With DFT (r2SCAN), we obtain for tetragonal CaLi2AlS4 [I-42m] an average volume per atom of 19.6 A^3/atom.
Calculations on hexagonal CaO (calcium oxide) [P63/mmc] with DFT (r2SCAN) yield a lowest zone-center optical phonon frequency (negative if imaginary) of 183.6 cm⁻¹, a directionally averaged lattice thermal conductivity κL at 300 K of 17.44 W m⁻¹ K⁻¹, a κL (⊥ c, 300 K) of 16.98 W m⁻¹ K⁻¹, a lattice thermal conductivity in the c direction at 300 K of 18.35 W m⁻¹ K⁻¹ and an average κL at 300 K (isotopically pure) of 17.93 W m⁻¹ K⁻¹. In the lab, CaO (Fm-3m) shows a thermal conductivity of 14 W/(m K) (ceramic, pore-free) and a thermal conductivity of 13.9 W/(m K) (ceramic, pore-free).
With MACE-MPA-0 (machine-learned potential), we obtain for tetragonal Cu2CdSnTe4 [I-42m] (under uniaxial strain of -1.6% in the [001] direction) (remark: without LO-TO splitting) a highest optical phonon frequency at Γ of 174 cm⁻¹. When unstrained Cu2CdSnTe4 (I-42m) is measured, the highest zone-centre phonon is 196 cm⁻¹ (powder, Raman).
With DFT (PBEsol), we obtain for CoSb2-type iridium pernitride (under uniaxial strain of -1.5% in the [100] direction) a ΔE vs. the undeformed cell of 4.866 meV per atom and a uniaxial stress σ (positive in tension) of -11.52 GPa.
Calculations on Cd2Si2AsN3 [C2] with DFT (PBEsol) yield an average bond length from As to its 4 closest atoms of 2.442 Å and an average bond length from N to its 4 closest atoms of 2.073 Å.
Calculations on hexagonal CsLiS [P-6m2] with MGGAC yield an electron band mass of 0.42 m_e.
Calculations on Ca3SrO4 [Cmmm] with rigid-ion Morse (force field) yield a lowest zone-center optical phonon frequency (negative if imaginary) of 131.7 cm⁻¹.
Calculations on monoclinic BiSb3Te6 [Cm] with SCAN+rVV10 yield a ΔEf of -0.11 eV/atom.
With DFT (r2SCAN), we obtain for orthorhombic YLu3Zr2P6 [Amm2] a ΔEf of -1.72 eV/atom.
With DFT (r2SCAN), we obtain for Ti3Au2NiInAl2 [Amm2] (on the lattice of Ti3Ir2NiInAl2) a mean distance to the closest neighbouring atom of 2.548 Å and an avg. NN distance at the Au site (11 neighbors) of 2.780 Å.
Calculations on orthorhombic WTaAl2 [Cmmm] with PET-OMAD-S (machine-learned potential) (remark: without LO-TO splitting) yield a highest optical phonon frequency at Γ of 343 cm⁻¹.
With DFT (r2SCAN), we obtain for normal spinel Mg2SnO4 [Fd-3m] (remark: without LO-TO splitting) a highest optical phonon frequency at Γ of 728 cm⁻¹.
With r2SCAN+rVV10, we obtain for 2H-vanadium ditelluride (remark: without LO-TO splitting) a highest optical phonon frequency at Γ of 300 cm⁻¹.
With rVV10, we obtain for BiSBr [P21/m] (+1.6% biaxial strain in the (100) plane) an average volume per atom of 30.9 A^3/atom. In the lab, unstrained BiSBr (Pnma) shows a volume of 26.00 Å³/atom (diffraction).
With hybrid DFT (HSE06), we obtain for MgLa2SiO6 [I4/m] (+2.4% biaxial strain in the (001) plane) an average volume per atom of 11.3 A^3/atom.
Calculations on orthorhombic Mg3HgS4 [Cmmm] with hybrid DFT (HSE06) yield a calculated minimum direct band gap of 1.137 eV.
Calculations on orthorhombic Cu2ZnSiSe2Te2 [Fmm2] (under uniaxial strain of -1% in the [001] direction) with DFT (PBEsol) yield a ΔE vs. the undeformed cell of 0.339 meV per atom and a uniaxial stress σ (positive in tension) of -0.460 GPa.
Calculations on orthorhombic CaLaIn4 [Imm2] (under uniaxial strain of -1% in the [100] direction) with DFT (r2SCAN) yield a lowest zone-center optical phonon frequency (negative if imaginary) of 33.81 cm⁻¹.
Calculations on rhombohedral TlGaPAs [R3m] (with the lattice vectors of InGaPAs) with DFT (PBEsol) yield a N(E) within ~0.2 eV of EF of 0.032 states/eV per atom.
Calculations on orthorhombic V5Ir [Cmmm] with SevenNet-0 (machine-learned potential) yield a shear modulus (VRH average) of 47.14 GPa, an isotropic Young's modulus in the Voigt–Reuss–Hill (VRH) scheme of 132.9 GPa, a Poisson's ratio from the Hill-averaged bulk and shear moduli of 0.409, a polycrystalline longitudinal sound velocity of 5.810 km/s, an aggregate shear-wave velocity VS of 2.276 km/s and a Debye temperature ΘD from the average sound velocity of 321.9 K.
Calculations on Sr2PtI [P21/m] with OFR2 yield a calculated band-gap energy of 0.00 eV.
With hybrid DFT (HSE06), we obtain for hexagonal BaLiP [P63/mmc] a calculated band-gap energy of 1.68 eV.
Calculations on rhombohedral La4Sc [R-3m] (pressurized to 2 GPa) with DFT (PBEsol) (remark: without LO-TO splitting) yield a highest optical phonon frequency at Γ of 156 cm⁻¹.
Calculations on trigonal SnIn4Te7 [P-3m1] with rVV10 yield an average volume per atom of 32.6 A^3/atom.
With hybrid DFT (HSE06), we obtain for Sc3AlO [Cmmm] a ΔEf of -1.47 eV/atom.
Calculations on HfRuVN3 [Imm2] with hybrid DFT (HSE06) (remark: doubtful: a missing or small moment may come from starting with too little spin, or none) yield a N(E) within ~0.2 eV of EF of 0.185 states/eV per atom.
Calculations on tetragonal Cd3HgTl4Cl4 [I-42m] with optB88-vdW yield a N(E) within ~0.4 eV of EF of 0.095 states/eV per atom.
With TM, we obtain for zinc-blende SnGe (+3% (001) biaxial strain) (remark: doubtful: the differences between the cells may be largely numerical noise or rounding) an average volume per atom of 28.9 A^3/atom.
With DFT-LDA, we obtain for GeSi10C [P3m1] (-2% biaxial strain in the (0001) plane) a ΔE vs. the undeformed cell of 10.40 meV per atom and a mean in-plane normal stress in the tension-positive convention of -4.631 GPa.
With hybrid DFT (HSE06), we obtain for orthorhombic NbMo2 [Cmcm] an average volume per atom of 16.1 A^3/atom.
With PBE0-1/3, we obtain for rhombohedral LuOF (lutetium oxyfluoride) [R-3m] a calculated band-gap energy of 8.47 eV.
With PET-OMat-S (machine-learned potential), we obtain for tetragonal YCuOSe [P4/nmm] an elastic stiffness constant C44 of 21.61 GPa, a Poisson's ratio from the Hill-averaged bulk and shear moduli of 0.314, a polycrystalline longitudinal sound velocity of 4.491 km/s, an aggregate shear-wave velocity VS of 2.340 km/s and a Debye temperature ΘD from the average sound velocity of 305.8 K.